Cd2ZnS2Te (P3m1) by PET-OMat-S (machine-learned potential) -> bulk modulus K 46 GPa
ordered AlP0.5Sb0.5 (Pmn21) by vdW-DF3-opt2 -> volume per atom 24.8 Å³/atom
CaMgPH (R-3m), -1% biaxial strain in the (11-20) plane by HSE06 hybrid DFT -> calculated band gap E_g 2.01 eV
Pt2SSe3 (Cm), at 6 GPa by rVV10 -> electronic DOS in a window of about ±0.2 eV centered on the Fermi energy 0.217 states/eV per atom
Sc2PdAl6 (P-3m1), with the lattice vectors of Y2PdAl6 by HISS -> calculated band gap E_g 0.00 eV
Ni3In2Te2 (R-3m) by r2SCAN meta-GGA -> electronic DOS in a window of about ±0.2 eV centered on the Fermi energy 0.510 states/eV per atom
Sr2TlInBr5Cl (P1) by DFT (PBEsol) -> static dielectric constant ε_0 10.4
Au2PSe4 (I-42m) by M06-SX -> calculated band gap E_g 0.00 eV
Pb2Sn2S3Te (Cm) by HISS -> calculated band gap E_g 0.77 eV
TiAgSn (P63/mmc) by HSE06 hybrid DFT -> calculated band gap E_g 0.00 eV
ordered Si0.125Ge0.875 (P-4m2) by MACE-MPA-0 (machine-learned potential) -> volume per atom 22.9 Å³/atom
MgPtPd2 (P4/mmm), +2% biaxial strain in the (001) plane by HSE06 hybrid DFT -> lowest zone-center optical phonon frequency (negative if imaginary) 109.6 cm^-1
AuCrO2 (R-3m) by SevenNet-0 (machine-learned potential) (remark: not the ground state) -> lowest zone-center optical phonon frequency (negative if imaginary) 93.48 cm^-1
In6N2P2SbAs (P1) by HSE12s -> electronic DOS in a window of about ±0.4 eV centered on the Fermi energy 0.037 states/eV per atom
CsYIn2I5Br (P1) by DFT (PBEsol) -> calculated band gap E_g 2.12 eV
FePd2Cu (P4/mmm) by optPBE-vdW -> enthalpy of formation -0.09 eV/atom
Ni2CuSn (I4/mmm), +2% biaxial strain in the (001) plane by r2SCAN meta-GGA -> electronic DOS in a window of about ±0.2 eV centered on the Fermi energy 0.587 states/eV per atom, average Fermi velocity 5.261 10⁵ m/s, ΔE vs. the undeformed cell 1.143 meV per atom, average of the two in-plane principal stresses (tension taken as positive) 0.567 GPa
ZrSb2 (I4/mcm) by r2SCAN meta-GGA (remark: doubtful) -> phonon resistivity ρ_ph perpendicular to c at T = 300 K 59.84 μΩ-cm, phonon resistivity ρ_ph parallel to c at T = 300 K 51.77 μΩ-cm, λ_e-ph 0.112, electronic mean free path at T = 300 K 17.69 nm
Co2AlGe2 (P-3m1), +2% biaxial (0001) strain at constant perpendicular cell length by DFT (PBEsol) -> lowest zone-center optical phonon frequency (negative if imaginary) 133.9 cm^-1
YLiSSe (Cmm2) by evGW0@PBEsol -> calculated band gap E_g 3.36 eV
ordered W0.25Mo0.75S2 (P-6m2), +3.38% shear, axes [1-100] and [0001] by vdW-DF3-opt1 -> calculated direct band gap 1.563 eV
TiFeCoIn (F-43m) by DFT-LDA (remark: without LO-TO splitting) -> highest phonon wavenumber at q = 0 (without LO–TO splitting) 256 cm^-1
Lu2S3 (R-3) by RS-DDH -> calculated band gap E_g 3.49 eV [measured: Lu2S3 (R-3c): band gap = 3.2 eV]
NH4At (Imm2), +2% biaxial strain in the (001) plane, other dimensions held by PBEsol0 -> calculated direct band gap 4.399 eV